DFT (PBE) predicts that Au6Cs4Ge2Ni (R-3m) has a total magnetic moment per atom of 0.00 μB/atom.
DFT (PBE) gives CrNiSe2 (P-3m1) (-0.8% uniaxial deformation along [1-100]) a total magnetic moment per atom of 0.56 μB/atom.
DFT (PBEsol) gives half-Heusler NiSbTb (F-43m) a total magnetic moment per atom of 2.00 μB/atom.
DFT (PBEsol) gives O6RuSr2Zr (I4/m) ((100) in-plane biaxial strain of -0.8%) a total magnetic moment per atom of 0.20 μB/atom.
DFT (PBE) predicts that CoFe2Pt (P2/m) has a total magnetic moment per atom of 1.87 μB/atom.
DFT (PBE) predicts that O4RuTa (Cmmm) has a total magnetic moment per atom of 0.16 μB/atom.
DFT (PBE) gives CrFeO3 (R3c) ((0001) in-plane biaxial strain of -1%) a total magnetic moment per atom of 0.00 μB/atom.
DFT (PBE) gives MnSe3Y (P6_3/mmc) a total magnetic moment per atom of 0.80 μB/atom.
DFT (PBEsol) gives SrMnSbF (P4/nmm) (+1.5% uniaxial strain along [001]) a total magnetic moment per atom of 0.00 μB/atom.
DFT (PBEsol) predicts that L10 NiPt (moments aligned ferromagnetically) has a total magnetic moment per atom of 0.51 μB/atom. Experimentally, Ni0.5Pt0.5 (alloy, Fm-3m) has a saturation moment per atom of 0.22 μB (average moment per atom).
HSE06 hybrid DFT predicts that CsMnAs2Te7 (C2) has a total magnetic moment per atom of 0.28 μB/atom.
PBEsol+U predicts that F4FeKNa (Fmm2) has a total magnetic moment per atom of 0.00 μB/atom.
PW91 predicts that NaRu3Si2 (P6/mmm) has a total magnetic moment per atom of 0.26 μB/atom.
DFT (PBE) gives rubidium nickel fluoride (RbNiF3) (Pm-3m) a total magnetic moment per atom of 0.00 μB/atom. In experiments on RbNiF3 (6H, P63/mmc), the saturation moment per atom is 0.152 μB.
DFT (PBEsol) predicts that Al3CrO6 (R3) has a total magnetic moment per atom of 0.30 μB/atom.
DFT (PBE) gives MnFe2Ni2 (I4mm) (+2% uniaxial strain along [001], other dimensions held) (remark: doubtful) a total magnetic moment per atom of 0.69 μB/atom.